Computed values

crystal; symmetry; case; method; remark; result; lab value
In2PSb; P3m1; -; PBE; doubtful; "G_VRH 21.75 GPa; VRH-averaged elastic modulus E 56.14 GPa; C11 74.20 GPa; C12 33.70 GPa; C13 23.35 GPa; C33 93.67 GPa"; -
BST50; Imm2; (001) plane strained biaxially by +1.5%; MACE-MPA-0 (machine-learned potential); -; "total energy per atom referenced to zero strain 5.669 meV per atom; average of the two in-plane principal stresses (tension taken as positive) 4.552 GPa"; -
stannic chloride; P2/c; -; PBE+D3(BJ); doubtful; directionally averaged hole effective mass (harmonic mean) 2.005 mₑ; -
HgPbF6; P4/mmm; lattice parameters set to HgGeF6 values; PBE+D3(BJ); -; density of states within about 0.2 eV of the Fermi energy 0.112 states/eV per atom; -
spinel cadmium chromium sulfide; -; AFM stacking of FM (001) layers; LDA; -; "largest local magnetic moment (spin contribution) 2.637 μB; energy relative to the FM-initialized state 31.70 meV per Cr atom"; CdCr2S4 (normal cubic spinel, Fd-3m): ordered moment = 3 μB (single crystal, for Cr, 2 K, SQUID magnetometry)
HfPdSi; Pnma; under an applied pressure of 15 GPa; PBE; -; "d_max from Pd to its first coordination shell 3.049 Å; change in cell volume -7.278 %"; -
cobalt difluoride; P42/mnm; (001) plane strained biaxially by +0.8%; PBEsol; -; V/N 11.4 Å^3/atom; unstrained CoF2 (P42/mnm): volume = 11.68 Å³/atom (293 K, diffraction)
CdZn3Te4; Cm; -; PBEsol; doubtful; εs 11.3; -
W2GeSiO8; Pmmm; [001]–[100] shear strain: +2.25%; PBE; -; "avg. NN distance rNN 1.893 Å; smallest first-neighbour distance of oxygen 1.829 Å; d_max from O to its first coordination shell 2.023 Å"; -
zirconium tetraiodide; P-43m; (001) plane strained biaxially by +1%; PBE0@PBE; -; theoretical lowest direct band-gap energy E_dir 4.657 eV; -
KLaTi2O6; P4/mmm; -; r2SCAN; -; V/N 12.0 Å^3/atom; -
Be4La2YScO10; P1; -2% uniaxial strain along [001]; TPSS; -; theoretical lowest direct band-gap energy E_dir 4.475 eV; -
In2B2N3P; P3m1; -; PET-OMat-S (machine-learned potential); -; formation energy from the elements 0.03 eV per atom; -
WSeTe; P-6m2; (0001) plane strained biaxially by +3%; rev-vdW-DF2; -; "a-axis lattice constant 3.519 Å; cell length c 26.81 Å; density 9.021 g/cm³; avg. NN distance rNN 2.650 Å; smallest first-neighbour distance of selenium 2.584 Å; d_max from Se to its first coordination shell 2.593 Å"; -
copper(II) oxide; P63mc; -; r2SCAN; -; "density of states within about 0.2 eV of the Fermi energy 1.108 states/eV per atom; average Fermi velocity 2.334 10⁵ m/s; G_VRH 20.66 GPa; VRH-averaged elastic modulus E 59.30 GPa; C11 163.4 GPa; C12 131.3 GPa"; CuO (C2/c): shear modulus = 47 GPa (polycrystal, measured elastic data extrapolated to full density), Young's modulus = 125 GPa (polycrystal, measured elastic data extrapolated to full density)
tetragonal ZrOS; P4/nmm; -1.5% biaxial strain in the (001) plane; PBE; -; me* 0.42 mₑ; -
HfVCN; R3m; -; MACE-MPA-0 (machine-learned potential); -; "C44 127.5 GPa; Poisson's ratio (Voigt–Reuss–Hill average) 0.270; longitudinal wave speed cL in a polycrystal 6.479 km/s; vt (polycrystal) 3.637 km/s; Debye temperature ΘD from the average sound velocity 549.5 K"; -
Sn2Si3Ge5; Imm2; +3% uniaxial strain along [010]; SevenNet-0 (machine-learned potential); -; "total energy per atom referenced to zero strain 2.959 meV per atom; applied uniaxial stress (σ > 0 for tension) 1.350 GPa"; -
SnSiO4; C2; uniaxial strain ε = +0.8% along [010]; PBEsol; -; "d_max from Sn to its first coordination shell 1.945 Å; mean transverse strain ε_trans -0.281 %"; -
SiWN2; P3m1; -; PBE; -; V/N 10.6 Å^3/atom; -
GeSi3O8; Pmmm; [001]–[100] shear strain: +1.5%; PBEsol; -; frequency of the lowest Γ-point optical mode (negative values denote imaginary frequencies) 192.5 cm-1; -
Cu6GaGe; Pmm2; lattice parameters set to Cu6GaSn values; LDA (VWN); -; density of states within about 0.2 eV of the Fermi energy 0.294 states/eV per atom; -
Al3V3N8; P-6; -; MACE-MPA-0 (machine-learned potential); -; V/N 12.8 Å^3/atom; -
ZnSiN2; P21/c; at 5 GPa; PBEsol; -; V/N 10.6 Å^3/atom; -
ScCuOTe; Pmm2; -; SevenNet-l3i5 (machine-learned potential); without LO-TO splitting; ω_max(Γ) 361 cm-1; -
Ge4SSe2Te; Pm; uniaxial strain ε = -0.75% along [010]; rev-vdW-DF2; -; "d_max from S to its first coordination shell 2.517 Å; mean transverse strain ε_trans 0.323 %"; -
2H-SiC; P63mc; +1.6% biaxial strain in the (10-10) plane; GW (G0W0 from PBE); -; theoretical lowest direct band-gap energy E_dir 4.898 eV; unstrained SiC (cubic, F-43m): smallest direct gap = 6.0 eV (300 K)
Cs2Ba2Cl3Br3; Pmm2; -; optB88-vdW; -; theoretical lowest direct band-gap energy E_dir 4.024 eV; -
cubic GeTiO3; -; -; PBEsol; -; V/N 11.3 Å^3/atom; -
InGa3As4; Cc; -; PBE+D4; doubtful: it includes the strain energy of another functional's geometry; formation energy from the elements -0.24 eV per atom; -
Ti4ZnPbC2; P-6m2; -; MACE-MPA-0 (machine-learned potential); -; C44 72.49 GPa; -
Mg2BVO6; R3; -3% uniaxial strain along [11-20]; PET-MAD-S 1.6 (machine-learned potential); -; V/N 9.4 Å^3/atom; -